Simulation summary

formula; symmetry; system; theory; result; experiment
Y2Ru3PtSi4; P-4m2; 99Ru Mössbauer spectrum; r²SCAN; average Mössbauer isomer shift (IS) referenced to ruthenium metal -0.31 mm/s; -
fluorite-type NiSi2; -; -; r²SCAN; "nickel 3d occupation number per atom 8.8; barycentre of the filled part of the Ni 3d band referenced to the Fermi energy -4.00 eV; silicon 3p occupation number per atom 2.8; barycentre of the filled part of the Si 3p band referenced to the Fermi energy -5.48 eV"; -
orthorhombic C2H3N5O2; P212121; -; r²SCAN+rVV10; volume 9.2 Å³/atom; volume = 9.82 Å³/atom (293 K, diffraction)
monoclinic Al1 F6 Fe1 In1; C2; -; r²SCAN+U; "elastic modulus c11 80.6 GPa; elastic modulus c12 51.8 GPa; elastic modulus c13 24.9 GPa; elastic modulus c22 87.1 GPa; elastic modulus c23 26.1 GPa; elastic modulus c33 43.1 GPa"; -